Calculated properties

Cu₉NiPt₂ (P4/mmm) / LAK / calculated energy band gap 0.0 eV
VHf₂Se₆, two-dimensional (2D) nanosheet, strained -1% along both in-plane axes / WC / total magnetic moment per atom 0.1 μ_B/atom
CdZnS2 (P3m1), on the lattice of CdZnSe2 / MACE-MPA-0 (machine-learned potential) / elastic constant C44 17.15 GPa
SnHfSi₂O₈ (I4̄m2) / HSE06@PBE / calculated minimum vertical band gap 4.400 eV
TaW (P2/m) / DFT-PBE / calculated energy band gap 0.0 eV
Ru₃LiSi₂ (P6/mmm) / DFT-PBEsol / total magnetic moment per atom 0.2 μ_B/atom
B2 ZnCu / PET-OMat-S (machine-learned potential) / K_0 115 GPa [experiment: bulk modulus 116.2 GPa (from measured elastic constants)]
Sn6PAs3 (R-3m) / DFT-PBE / average volume per atom 31 Å^3/atom
PbCsBr₂I (P4/mmm), -0.8% axial strain in the [110] direction / DFT-PBEsol / mean ε_trans 0.286 %
MgPb2S2Se (Imm2) / DFT-PBE / lattice parameter a 4.046 Å / lattice parameter b 5.964 Å / lattice parameter c 12.51 Å / mass density 6.400 g/cm³ / average nearest-neighbor distance ⟨d_NN⟩ 2.779 Å / minimum distance from Pb to its nearest neighbors 2.878 Å
Sr2H2ClBr (P4mm), at 4 GPa / HSE06@PBE / calculated energy band gap 4.7 eV
InGa2P3 (P3m1), at 8 GPa / DFT-PBEsol / CBM effective mass 0.34 m_0
Al4Zr2C5 (R-3m), +1.5% biaxial strain in the (0001) plane, other dimensions held / DFT-PBEsol / density of states within about 0.4 eV of the Fermi energy 0.174 states/eV per atom / energy difference ΔE with respect to the unstrained lattice 8.033 meV per atom / average of the two in-plane principal stresses (tension taken as positive) 7.084 GPa
Ti₂LaCaO₆ (Fm3̄m), external pressure of 1.5 GPa / DFT-PBE / lattice parameter a 7.829 Å / mass density 5.131 g/cm³ / average nearest-neighbor distance ⟨d_NN⟩ 2.119 Å / minimum distance from O to its nearest neighbors 1.957 Å / longest O–neighbour distance in the first coordination sphere 1.957 Å / volume change -0.815 %
InB₃N₂P₂ (P3m1) / PET-OMat-S (machine-learned potential) / ΔE_f 0.0 eV atom⁻¹
NbWS4 (Cm), +1% biaxial strain in the (100) plane / r2SCAN+D3(BJ) / longest S–neighbour distance in the first coordination sphere 2.483 Å / relative change in the (100) interplanar spacing -0.285 %